First-principles data

Formula	Symmetry	System	Method	Remark	Conduction band minimum below the vacuum level [eV]	experiment
Sb$_3$InGa$_2$Se$_6$Te$_3$	-	sheet	HSE	doubtful	4.07	-
(1 0 0)-oriented monoclinic Ga$_2$O$_3$ surface	-	film thickness 17.9 Å	PBE+D3	-	4.83	electron affinity 4 eV (single crystal, (100) face, photoemission spectroscopy)
Al5GaN6	-	(10-10) film, about 9 Å thick ({11-20} on the underlying hexagonal axes), with In for the outermost Al	optB88-vdW	-	4.22	-
3R-MoS$_2$	R3m, no. 160	sheet, 2 layers thick	LDA	doubtful	4.51	MoS2 (P63/mmc): electron affinity 4 eV
MoWSTe$_3$	C2/m, no. 12	sheet, 2 layers thick	rVV10	-	4.27	-
rhombohedral WS$_2$	-	sheet, 3 layers thick	LDA	doubtful	4.17	-
(0 0 1)-oriented Sn$_2$ZnO$_5$ surface	Cmcm, no. 63	film thickness 5.1 Å	revTPSS	-	5.76	-
rock-salt NaCl	Fm-3m	(110) surface, 8.1 Å film	MS2	-	1.70	NaCl (Fm-3m): electron affinity 0.8 eV (published photoelectric threshold minus luminescence-excitation gap)
Bi2Sb2Se3Te3	Pm	sheet, 1 layer	HSE06+D3(BJ)	doubtful	4.64	-
(0001)-oriented α-quartz SiO$_2$ surface	-	film thickness 9.2 Å	HSE06@PBE	-	4.27	SiO2 (amorphous): electron affinity 0.9 eV (298 K)
CrOCl	Pmmn, no. 59	sheet, 1L	GGA-PBE	-	4.80	-
BiSbSeTe2	P21/m	sheet, 2 layers	LDA	-	4.58	-
(0 1 0)-oriented SnGeO$_4$ surface	Cmmm, no. 65	film thickness 13.3 Å	HSE06@PBE	-	6.56	-
(11$\bar{2}$0)-oriented Ca$_2$SbBr surface	P$\bar{6}$m2, no. 187	film thickness 7.9 Å	HSE06@PBE	-	2.41	-
(11$\bar{2}$0)-oriented Zn$_4$MgTe$_5$ surface	R3m, no. 160	film thickness 6.5 Å	r²SCAN	-	3.49	-
CaO	-	(001) film, about 14 Å thick	RPBE	-	1.10	-
(0 0 1)-oriented NaCl-type SrS surface	-	film thickness 17.9 Å	r²SCAN	-	1.94	-
Bi2Se3	-	neutral Bi vacancy in a sheet, 35-atom cell	HSEsol	doubtful	6.42	-
strontiofluorite (SrF$_2$)	-	(1 1 0) slab, film thickness 4.1 Å	r²SCAN	-	0.73	-
(11$\bar{2}$0)-oriented ZnSiN$_2$ surface	R3m, no. 160	film thickness 7.7 Å	HSE06@PBE	-	3.99	-
CdI2-type PtO$_2$	-	sheet, 4 layers thick	PBE0@PBE	-	4.86	-
ScCuS2	P3m1	(11-20) surface, 9.3 Å film	GGA-PBE	-	3.82	-
Si$_2$N$_2$O	-	(110) film, roughly 9 Å in thickness, outermost N sites occupied by As	HSE06@PBE	-	4.45	-
(11$\bar{2}$0)-oriented ZnHgTe$_2$ surface	R3m, no. 160	film thickness 6.7 Å	PBE+D3	-	3.91	-
(1 0 0)-oriented Al$_2$GaNP$_2$ surface	I$\bar{4}$m2, no. 119	film thickness 3.7 Å	GGA-PBE	-	3.63	-
SnSi2CGe2	Cm	(010) surface, 7.4 Å film	PBE+D3(BJ)	-	4.28	-
Ge$_2$SSe	Pmc2$_1$, no. 26	sheet, 3 layers thick	LDA	doubtful	3.77	-
(1 0 0)-oriented α-LiFeO2-type InLiO$_2$ surface	-	film thickness 8.7 Å	GGA-PBE	-	3.64	-
sellaite (MgF$_2$)	-	(1 0 1) slab, film thickness 10.3 Å	GGA-PBE	-	2.40	-
(1 0 0)-oriented ZnCdTe$_2$ surface	Pmn2$_1$, no. 31	film thickness 4.5 Å	PBE0@PBE	-	2.60	-
geikielite (MgTiO3)	R-3	(0001) surface, 13.9 Å film	GGA-PBEsol	-	2.35	-
Sb2Se3	Pnma	sheet, 1 layer	HSE06@PBE	-	4.12	Sb2Se3 (Pnma): electron affinity 4.15 eV